First-principles data

CdZnSi2O6 (R3) by RPBE+D3 => formation enthalpy -2.0 eV per atom
Cu3PSb (Pmm2) by PBE => formation enthalpy 0.1 eV per atom
AlNbO4 (P-421m) by PBE (remark: doubtful: it includes the strain energy of another functional's geometry) => formation enthalpy -2.6 eV per atom
ZrSSe (P3m1) by PBE+D3(BJ) => formation enthalpy -1.5 eV per atom
α-Si3N4 by PBE+D2 (remark: doubtful: it includes the strain energy of another functional's geometry) => formation enthalpy -1.2 eV per atom; vs expt.: formation enthalpy = -828.7 kJ/mol (powder, 298.15 K, fluorine combustion calorimetry)
SnZrCaPbO6 (F-43m) by PBE => formation enthalpy -2.3 eV per atom
VNbO4 (P-6m2) by PBE+D3(BJ) => formation enthalpy -2.1 eV per atom
ZrGe2SiTe8 (C2/m) by LDA => formation enthalpy -0.1 eV per atom